Q: What does MS-PBEl give for SnPbTe$_{2}$ (P4/mmm, tetragonal) ((001) plane strained biaxially by -1.5%)?
A: The atomic volume is 32 Å³/atom.

Q: What does EAM (force field) give for Pd$_{5}$Pt$_{4}$ (I4/mmm, tetragonal)?
A: The atomic volume is 15 Å³/atom.

Q: What does r2SCAN give for MnPd3Ni12 (P4/mmm)?
A: The atomic volume is 12 Å³/atom.

Task: estimate the HSE12s result for VNa$_{3}$SSe$_{3}$ (R3m, rhombohedral).
Answer: atomic volume 43 Å³/atom

As measured, unstrained NbS (P-6m2) has a volume of 15.55 Å³/atom (diffraction).
Q: What does HSE06 give for niobium(II) sulfide (P$\bar{6}$m2, hexagonal) ((0001) plane strained biaxially by +0.75%)?
A: The atomic volume is 15 Å³/atom.

Task: estimate the r²SCAN+D3(BJ) result for Ti$_{2}$Hf$_{3}$S$_{5}$Se$_{5}$ (Cm, monoclinic).
Answer: atomic volume 23 Å³/atom

Task: estimate the HSE06+D3 result for InAl$_{3}$S$_{4}$F$_{4}$ (P3m1, trigonal).
Answer: atomic volume 20 Å³/atom

Q: What does PBEsol give for Pb$_{4}$MgSe$_{4}$Te (I4mm, tetragonal)?
A: The atomic volume is 28 Å³/atom.